Calculated properties

* CuSrGe₃ (Fmm2): BEEF-vdW atomic volume 21.0 A^3/atom
* Al₇Ag₂Mg₃ (R-3m): DFT-PBEsol average DOS within approximately ±0.4 eV of the Fermi level 0.344 states/eV per atom
* CuPt₃Ba₂Ge₄ (C222), Co substitutional on Pt (Co_Pt) (4-fold site), 1 in every 9 substituted: DFT-r2SCAN a 6.328 Å, unit-cell parameter b 6.370 Å, lattice constant c 10.16 Å, ⟨dNN⟩ (dopant site, 4-fold coordination) 2.394 Å, ΔV_atom/V_atom -0.965 %
* Co7Ga3 (C2/m): optB86b-vdW (remark: doubtful: it includes the strain energy of another functional's geometry) formation enthalpy -0.13 eV/atom
* HfAg₂S₂Se (C2/m): DFT-PBEsol atomic volume 21.6 A^3/atom
* Au₆SrGe (R-3m): DFT-PBEsol formation enthalpy -0.24 eV/atom
* PtCoReV (P2/m): DFT-HSE06 atomic volume 12.9 A^3/atom
* Au3Ag2In (P-6m2), neutral In-on-Ag antisite, 24-atom cell, from the pure elements: DFT-r2SCAN (remark: doubtful) energy of formation -0.13 eV
* Mo2AsS2 (P21/m), (110) surface, 11.2 Å film: DFT-r2SCAN (remark: doubtful: the cell's symmetry or starting geometry may have kept it from a lower structure) electron work function 3.80 eV
* PuCaO₄ (R-3m), neutral O monovacancy (V_O) (10-fold site), 24 atoms per supercell: DFT-PBEsol net spin magnetization integrated over the cell 10 μ_B, largest local spin magnetic moment μ_spin 2.500 μ_B
* PtNiO2, (11-20) film, about 7 Å thick (on the ordered crystal's own axes): PBEsol+DMFT (remark: not the ground state) computed band gap 0.00 eV
* stannite Cu2ZnGeSe4 (I-42m), Cr substituting for Cu, 1 in 8: DFT-HSE06 computed maximum bandgap in the neighbourhood of the Fermi energy 0.204 eV, computed energy separation between the highest filled and lowest empty states 0.204 eV; vs expt.: undoped Cu2ZnGeSe4 (phase not stated): band gap = 1.63 eV (direct)
* PdBaN (P4₂/mmc), neutral N monovacancy (V_N), 24 atoms per supercell: DFT-PBEsol average DOS within approximately ±0.4 eV of the Fermi level 0.528 states/eV per atom
* TaNiAl2 (P4/mmm), (110) surface, 10.0 Å film: r2SCAN+rVV10 computed band gap 0.00 eV
* NiAs-type magnesium telluride (P6₃/mmc), (11-20) face, film 6.3 angstroms in thickness: DFT (LDA) ionization energy 5.61 eV
* lithium zinc phosphate (LiZnPO₄) (I-4): DFT (LDA) orientationally averaged effective hole mass (harmonic average) 2.801 m_0
* Ni₂La₂SbP (P-6m2), Cu substitutional on Ni (Cu_Ni) (next to 3 Sb), 1 in every 8 substituted: DFT-r2SCAN substitution energy 0.21 eV
* In₂Ag₆Ni₃ (C2/m): DFT-HSE06 computed band gap 0.00 eV
* B2 AlPd, Ge substitutional on Pd (Ge_Pd), 1 in every 16 substituted: SOGGA11 average DOS within approximately ±0.4 eV of the Fermi level 0.310 states/eV per atom
* Al₂GaAs₃ (Cmc2₁), (010) face, film 10.4 angstroms in thickness: DFT-HSE06 computed band gap 2.00 eV
* TiHf₄N₅ (I4/m): SevenNet-l3i5 (machine-learned potential) atomic volume 11.3 A^3/atom
* Al₂Ga₂InP₅ (Cm): r2SCAN+D4 computed maximum bandgap in the neighbourhood of the Fermi energy 1.830 eV, computed energy separation between the highest filled and lowest empty states 1.830 eV
* HfZr3S8 (R-3m), sheet, 3 layers: HSE06+D3 computed minimum direct band gap 1.826 eV
* orpiment (As2S3) (P21/c), Cd substituting for As (site 2 of 2), 1 in 16: DD-PBE0 computed maximum bandgap in the neighbourhood of the Fermi energy 1.223 eV, computed energy separation between the highest filled and lowest empty states 0.972 eV, net spin magnetization integrated over the cell 1 μ_B, largest local spin magnetic moment μ_spin 0.279 μ_B; vs expt.: undoped As2S3 (monoclinic, P21/c): band gap = 2.5 eV
* AlZn₅Ag₂ (I4/mmm), neutral Zn monovacancy (V_Zn) (next to 4 Ag and 8 Zn), 32 atoms per supercell: DFT-PBEsol average DOS within approximately ±0.4 eV of the Fermi level 0.298 states/eV per atom
* AlGaFe (I4mm), (110) face, film 10.7 angstroms in thickness: MGGAC largest local spin magnetic moment μ_spin 2.552 μ_B
* copper(II) chromate (CuCrO₄) (C2/c): DFT-HSE06 average DOS within approximately ±0.4 eV of the Fermi level 0.192 states/eV per atom
* Ni₄W (C2/m): DFT-PBEsol average DOS within approximately ±0.4 eV of the Fermi level 1.437 states/eV per atom, spin polarization ratio near the Fermi energy -37.71 %, polycrystalline shear modulus in the Voigt-Reuss-Hill approximation 57.08 GPa, VRH Young's modulus 158.2 GPa, largest local spin magnetic moment μ_spin 0.563 μ_B, ν_VRH 0.385; vs expt.: Ni4W (alloy, Fm-3m): Young's modulus = 253 GPa (film, nanoindentation)
* Pt₅Co (Cmmm): BEEF-vdW average DOS within approximately ±0.2 eV of the Fermi level 1.303 states/eV per atom, spin polarization ratio near the Fermi energy -32.49 %, largest local spin magnetic moment μ_spin 2.066 μ_B
* Ag₇CuRh (Imm2): DFT-PBEsol formation enthalpy 0.11 eV/atom
* Sn₂TeS₆ (P-31m), two-dimensional structure, number of layers: 1: revTPSS (remark: doubtful: it includes the strain energy of another functional's geometry) formation enthalpy -0.29 eV/atom
* diyttrium carbide (Y₂C) (Fd-3m): DFT (LDA) computed band gap 0.00 eV; vs expt.: Y2C (R-3m): band gap = 0 eV (metallic, no gap)